Simulation summary

Task: estimate the HSE06 result for Mg₂RhAlIn₂ in C2/m, No. 12.
Answer: V/N 19.6 A^3/atom

Task: estimate the r²SCAN result for VNb₂C₂ in R3̄m, No. 166.
Answer: V/N 12.0 A^3/atom

Task: estimate the PBEsol result for Pb₅ZnS₅Te in Cm, No. 8.
Answer: V/N 26.5 A^3/atom

Task: estimate the HSE06 result for gupeiite (Fe₃Si) ([001] axis strained uniaxially by -0.8%) (remark: doubtful).
Answer: V/N 12.3 A^3/atom
In experiments on unstrained Fe3Si (Fm-3m), the volume is 11.34 Å³/atom (diffraction).

Q: What does PBEsol give for Cs₂HgClBr₃ in Immm, No. 71 (+1% (100) biaxial strain)?
A: The V/N is 37.8 A^3/atom.

Task: estimate the r²SCAN result for post-perovskite MgGeO3 in Cmcm (+2% biaxial strain in the (010) plane).
Answer: V/N 9.4 A^3/atom
Experiment gives unstrained MgGeO3 (C2/c) a volume of 10.88 Å³/atom (293 K, diffraction).

Q: What does PBEsol give for ordered Hf₀.₅Zr₀.₅Rh₂ in F4̄3m, No. 216?
A: The V/N is 16.0 A^3/atom.

Q: What does PBEsol+D3(BJ) give for H₃S₂ in P1, No. 1?
A: The V/N is 12.5 A^3/atom.

Q: What does r2SCAN+rVV10 give for TaNb2HfC4 in P3m1?
A: The V/N is 13.5 A^3/atom.

Task: estimate the GFN1-xTB (tight binding) result for In2Al2P3As in R3m (-1% uniaxial strain along [0001]).
Answer: V/N 23.6 A^3/atom

Q: What does PET-OMAD-S (machine-learned potential) give for TiRhCu₄ in F4̄3m, No. 216?
A: The V/N is 12.3 A^3/atom.

Q: What does HISS+SOC give for ordered Mg₀.₅Hg₀.₂₅Zn₀.₂₅Se in I4̄2m, No. 121?
A: The V/N is 25.8 A^3/atom.

Q: What does r²SCAN give for NaInS in Cmcm, No. 63?
A: The V/N is 25.1 A^3/atom.

Task: estimate the PBEsol result for CdZn₂S₃ in I4̄m2, No. 119.
Answer: V/N 21.0 A^3/atom

Task: estimate the CHGNet 0.3.0 (machine-learned potential) result for B2 PdAl in Pm-3m.
Answer: V/N 14.6 A^3/atom

Q: What does CHGNet 0.3.0 (machine-learned potential) give for SrFeF₆ in R3̄, No. 148?
A: The V/N is 15.8 A^3/atom.